DFT results

trigonal PdRbO₆Br in P312 was studied in r²SCAN+D3(BJ)-ATM, where its heat of formation equals -0.35 eV per atom. cubic sodium tetrahydridogallate in F-43m was studied in HISS, where its theoretical Eg equals 6.06 eV. cristobalite-type boron arsenate in I-4 (under biaxial strain of -1.2% in the (110) plane) was studied in DFT-LDA, where its volume equals 10.6 Å^3/atom. When unstrained BAsO4 (I-4) is measured, the volume is 11.26 Å³/atom (diffraction). Within r²SCAN+rVV10, tetragonal RuFeSi₂ in P4/mmm (remark: doubtful: the average over energy may be far from the value at the Fermi level itself, and can even change the other way) is found to have a near-Fermi-level density of states (DOS, window half-width ≈ 0.4 eV) of 0.222 states/eV per atom. tetragonal ZnBeGe₂As₄ in I-4 (+2.25% shear, axes [100] and [001]) was studied in DD-RSH-CAM, where its theoretical Eg equals 1.16 eV. trigonal Ag₂LiCsTe₂ in P-3m1 was studied in r²SCAN+D3(BJ), where its CBM effective mass equals 0.16 m₀. Within WC, rhombohedral Sn₃NO₄F₃ in R3 is found to have a heat of formation of -1.38 eV per atom. Within GGA-PBEsol, rhombohedral Hf₂CSe in R3m is found to have a heat of formation of -1.24 eV per atom.